Simulation summary

[optB88-vdW] alpha-OSn, two-dimensional crystal, 3L: ionisation energy = 4.4 eV [experiment: OSn (P4/nmm): ionisation energy 4.65 eV (film, p-type, measured in air, photoelectron spectroscopy in air)]
[MACE-MPA-0 (machine-learned potential)] (100)-oriented AlCaLaO4 surface (space group I4mm), 7.4 Å thick film: specific surface energy = 1.2 J/m²
[rev-vdW-DF2] BiGeSbSe4 (space group R3m): atomic volume = 27 Å³/atom
[LDA] Zn5S3Se2 (space group C2), (100) surface, 4.3 Å film (remark: doubtful: it includes the strain energy of another functional's geometry): specific surface energy = 0.8 J/m²
[PBEsol] PtMn (space group P4/mmm): density of states N(E) averaged over approximately E_F ± 0.4 eV = 0.600 states/eV per atom, maximum atom-resolved spin moment = 3.419 μ_B [experiment: ordered moment 4.3 μB (tetragonal, for Mn, 290 K)]
[PBE] (001)-oriented Al2Ga surface (space group Immm), 4.3 Å thick film: average nearest-neighbor distance ⟨d_NN⟩ = 2.909 Å, z_max − z_min of the slab's atomic positions = 2.907 Å, shortest nearest-neighbor distance = 2.907 Å
[PBE] (010)-oriented MoSi6W2 surface (space group Fmmm), 7.9 Å thick film: average nearest-neighbor distance ⟨d_NN⟩ = 2.549 Å, z_max − z_min of the slab's atomic positions = 6.362 Å, shortest nearest-neighbor distance = 2.534 Å
[r2SCAN] (11-20)-oriented AgInSn surface (space group P3m1), 3.5 Å thick film: average nearest-neighbor distance ⟨d_NN⟩ = 2.733 Å, z_max − z_min of the slab's atomic positions = 2.435 Å, shortest nearest-neighbor distance = 2.712 Å
[PBEsol] NbS (space group P-3m1): density of states N(E) averaged over approximately E_F ± 0.4 eV = 0.607 states/eV per atom
[r2SCAN+rVV10] Ga3S2Se (space group C2/m), two-dimensional crystal, 2L: electron affinity χ = 3.8 eV
[SCAN] Ge3Si (space group P63mc), Al_Ge defect (next to 1 Ge and 3 Si), (0001)-oriented, in-plane biaxial strain of -1.6%, 1 of 24 sites doped (remark: doubtful: it includes the strain energy of another functional's geometry): energy of substitution = 0.4 eV
[LDA] (100)-oriented HfO4Ti surface (space group P-421m), 7.0 Å thick film: electron affinity χ = 5.3 eV
[r2SCAN] wolframite-type O4ScTa: calculated band-gap energy = 4.6 eV
[SevenNet-l3i5 (machine-learned potential)] (11-20)-oriented Cr3SeTe2 surface (space group P-6m2), 7.6 Å thick film: specific surface energy = 0.3 J/m²
[LDA] (101)-oriented As2BaCr2 surface (space group I4/mmm), 11.5 Å thick film (remark: not the ground state): calculated band-gap energy = 0.0 eV [experiment: bulk As2BaCr2 (I4/mmm): band gap 0 eV (a metal, no gap)]
[PBEsol] AlGaP2 (space group R3m), neutral V_Ga defect, simulation box of 28 atoms: mean radial displacement of the defect's first coordination shell (positive outward) = -0.156 Å, largest host-atom relaxation distance = 0.168 Å
[r2SCAN+D3(BJ)] Si2N2O (space group Cmc21), (010) surface, 11.0 Å film: electron affinity χ = 3.1 eV
[PBEsol] WSiC2 (space group Pmn21), (010) surface, 13.3 Å film: density of states N(E) averaged over approximately E_F ± 0.2 eV = 0.778 states/eV per atom
[PBE] MgS, (001)-oriented film, around 10 angstroms thick, outermost magnesium swapped out for zinc: average nearest-neighbor distance ⟨d_NN⟩ = 2.488 Å, z_max − z_min of the atomic positions = 7.947 Å, minimum distance d_min from a substitution site to any atom in the rest of the slab = 2.428 Å
[PBE] AuBiCuSn (space group P3m1), In_Sn defect, 1 of 9 replaced: density of states N(E) averaged over approximately E_F ± 0.4 eV = 0.386 states/eV per atom
[PBE] B4C4LaY (space group P4/m): formation energy from the elements = -0.5 eV per atom
[PBE+D3(BJ)] WMoS2Se2 (space group Pm), As substituting for Se (site 1 of 4), 1 in 8: lattice parameter a = 5.580 Å, unit-cell parameter b = 3.223 Å, lattice constant c = 12.35 Å, ⟨d_NN⟩ (dopant site, 3-fold coordination) = 2.521 Å, atomic volume change ΔΩ/Ω_0 = -1.348 %
[PBEsol] (0001)-oriented Cu3InO2 surface (space group R-3m), 9.7 Å thick film: electron work function = 4.6 eV
[PBE] SSe3TaW (space group P3m1) (remark: doubtful: the average over energy may be far from the value at the Fermi level itself, and can even change the other way): density of states N(E) averaged over approximately E_F ± 0.4 eV = 0.353 states/eV per atom
[SCAN] BiSbTe3, neutral Sb-on-Te antisite (next to 4 Bi and 2 Sb) in a sheet, 20-atom cell (remark: doubtful): calculated largest energy gap near the Fermi level = 0.685 eV
[MACE-MPA-0 (machine-learned potential)] RuIr (space group P-6m2), (11-20) surface, 9.6 Å film: specific surface energy = 3.1 J/m²
[PET-OMat-S (machine-learned potential)] B2 HfCo (space group Pm-3m), (110) surface, 13.2 Å film (remark: not the ground state): specific surface energy = 1.5 J/m²
[PBEsol] GaInO4Zn (space group R3m): formation energy from the elements = -1.7 eV per atom
[LDA] SnGeSeTe (space group Pm), sheet, 1 layer (remark: doubtful): ionisation energy = 4.5 eV
[PBEsol] Hf2O8TiW (space group C222): formation energy from the elements = -3.0 eV per atom
[HSE06@PBE] Na2S (space group Pnma), (001) surface, 16.6 Å film: electron affinity χ = 1.8 eV
[r2SCAN] GeHf4O16SiTi2 (space group P-4m2), neutral Ti_Hf defect (site 1 of 3), simulation box of 24 atoms: calculated largest energy gap near the Fermi level = 2.711 eV, calculated HOMO-LUMO gap = 2.711 eV